First-principles data

According to vdW-DF, Hf2TaSe6 [P-3m1, #164] (at the lattice parameters of Hf2VSe6) has a density of states within about 0.2 eV of the Fermi energy of 0.317 states/eV per atom.
According to PBEsol, PdAuSn8 [C222, #21] (remark: doubtful) has a density of states within about 0.2 eV of the Fermi energy of 0.368 states/eV per atom.
According to PBE, Mo2Co [Fm-3m, #225] (external pressure of 2.5 GPa) (remark: not the ground state) has a density of states within about 0.2 eV of the Fermi energy of 1.357 states/eV per atom, an average band velocity magnitude at EF of 3.209 10⁵ m/s and a near-EF spin polarization of 3.75 %.
At the PBE level, Zr4Mo2ON [P-3m1] shows a density of states within about 0.2 eV of the Fermi energy of 0.878 states/eV per atom.
According to LDA, rutile WO2 [P42/mnm, #136] has a density of states within about 0.2 eV of the Fermi energy of 0.253 states/eV per atom.
At the LDA level, Cd2Si2P3I3 [Cm, #8] (external pressure of 1 GPa) shows a density of states within about 0.2 eV of the Fermi energy of 0.250 states/eV per atom.
At the PBE level, YAu2 [I4/mmm, #139] shows a density of states within about 0.2 eV of the Fermi energy of 0.375 states/eV per atom and an average band velocity magnitude at EF of 6.321 10⁵ m/s.
According to PBEsol, theta-CuGa2 [P4/mmm] (-1.5% biaxial strain in the (001) plane) has a density of states within about 0.2 eV of the Fermi energy of 0.256 states/eV per atom, an average band velocity magnitude at EF of 10.95 10⁵ m/s, a strain energy of 3.708 meV per atom and a direction-averaged in-plane stress σip (positive for tension) of -2.542 GPa.
At the vdW-DF-C09 level, RuCoNiSi6 [P3m1, #156] (ε = -2.25% along [0001], all other strain components zero) shows a density of states within about 0.2 eV of the Fermi energy of 0.355 states/eV per atom.
According to PBE, PtNi3GeSi3 [Pm, #6] (under biaxial strain of +0.8% in the (001) plane) has a density of states within about 0.2 eV of the Fermi energy of 0.315 states/eV per atom, a strain energy of 1.216 meV per atom and a direction-averaged in-plane stress σip (positive for tension) of 1.909 GPa.
At the PW91 level, LiPt3B [P6/mmm, #191] shows a density of states within about 0.2 eV of the Fermi energy of 0.312 states/eV per atom.
At the PBE level, FeBr2 [P-3m1, #164] (at the lattice parameters of FeCl2) shows a density of states within about 0.2 eV of the Fermi energy of 0.671 states/eV per atom, an average band velocity magnitude at EF of 1.696 10⁵ m/s, a near-EF spin polarization of -99.89 % and a largest atomic spin magnetic moment of 3.429 Bohr magnetons. Experimentally, unstrained FeBr2 (CdI2-type, P-3m1) has an ordered moment of 4.4 μB (for Fe).
According to LDA, B2 YZn [Pm-3m, #221] has a density of states within about 0.2 eV of the Fermi energy of 1.184 states/eV per atom and an average band velocity magnitude at EF of 2.737 10⁵ m/s.
According to LDA, Ru2Co2Ni [R3m] has a density of states within about 0.2 eV of the Fermi energy of 1.341 states/eV per atom, a near-EF spin polarization of -25.53 % and a largest atomic spin magnetic moment of 1.594 Bohr magnetons.
At the PBEsol level, ZrV3C4 [R-3m, #166] shows a density of states within about 0.2 eV of the Fermi energy of 0.499 states/eV per atom.
According to r2SCAN, HfVRe [Imma, #74] has a density of states within about 0.2 eV of the Fermi energy of 0.445 states/eV per atom.